DFT results

r2SCAN+D4 run on Si2NCl5 in P-1 finished: mean atomic volume = 25.7 Å³/atom; vs measured: Si2NCl5 (P21/c): volume = 27.38 Å³/atom (diffraction)
r2SCAN+rVV10 run on trigonal Al₂TlSbO₆ in P3̄ finished: rigidity modulus = 36 GPa, Young's modulus = 88 GPa
HSE06 run on orthorhombic GaGe₂As in Pmm2 finished: computed Eg (direct) = 0.84 eV
a test of r2SCAN's magnetic order (no splitting calculated) run on orthorhombic RuAgBaO₅ in Imma finished: average altermagnetic spin splitting (HSE06) = 0.000 eV
r2SCAN run on monoclinic K₂Co(HPO₃)₂·2H₂O in C2/m finished: D_calc = 2.52 g/cm^3, signed distance to the hull of all other phases (positive above) = 64 meV/atom, cohesive energy = 4.22 eV/atom
DD-r2SCANH with spin-orbit coupling run on tetragonal AlCs₂F₅ in P4/mmm finished: Eg^dir − Eg (DD-r2SCANH) = 0.17 eV
r2SCAN+rVV10 run on Pb2GaSbO6 in R3 finished: mean atomic volume = 12.4 Å³/atom
r2SCAN run on monoclinic IrRuFe in P2/m finished: mean atomic volume = 13.4 Å³/atom